Computed values

* δ-WN (space group P-6m2): rev-vdW-DF2 atomic volume 10.3 Å³ per atom; vs expt.: volume 10.23 Å³/atom (diffraction)
* RuPt4Ni3 (space group I4/mmm): DFT-LDA (remark: doubtful: it includes the strain energy of another functional's geometry) formation enthalpy 0.00 eV/atom
* Sr6Al2O (space group Fm-3m), on the lattice of Sr6In2O: r2SCAN meta-GGA calculated energy gap 0.00 eV
* Co2Sn (space group P63/mmc): DFT (PBEsol) formation enthalpy 0.10 eV/atom
* PbSiO3 (space group Pmmn), on the lattice of PbCO3: HSE06 hybrid DFT calculated energy gap 4.63 eV
* Cd3Zn2STe4 (space group Cm): HSE12s calculated energy gap 1.67 eV
* Cd3Zn2Te5 (space group I-4m2): DFT-LDA elastic stiffness c33 70.41 GPa, elastic stiffness c44 20.84 GPa, ν_VRH 0.362, polycrystalline longitudinal sound velocity 3.551 km/s, polycrystalline transverse sound velocity 1.650 km/s, Debye characteristic temperature from elastic data 177.6 K
* Cs2Rb2HgSb2 (space group R-3m), (0001) in-plane biaxial strain of +2%, no out-of-plane cell relaxation: HSE06 hybrid DFT calculated energy gap 1.20 eV
* LiBa2AgP2 (space group P-6m2): DFT (PBEsol) (remark: doubtful) static dielectric constant ε0 26.4
* RbTlSc2Te4 (space group P-6m2): r2SCAN meta-GGA harmonic mean of the directional hole effective masses 0.454 m₀, Hill-averaged shear modulus GH 20.01 GPa, E_Hill 50.23 GPa, elastic stiffness c11 59.45 GPa, elastic stiffness c12 21.07 GPa
* SnMoSe4 (space group I41md): PBEsol+DMFT maximum PM-phase persistent d-shell moment 0.625 Bohr magnetons, instantaneous d-shell moment (maximum over sites) 1.893 Bohr magnetons, quasiparticle mass enhancement factor m*/mb 1.373
* Ti3Ag3Au (space group Cmcm), Cmcm order with 56% unlike pairs: optB88-vdW near-Fermi-level density of states (DOS, window half-width ≈ 0.4 eV) 0.677 states/eV per atom, spin polarisation in the vicinity of the Fermi level 9.32 %, highest spin magnetic moment among all atomic sites 0.404 Bohr magnetons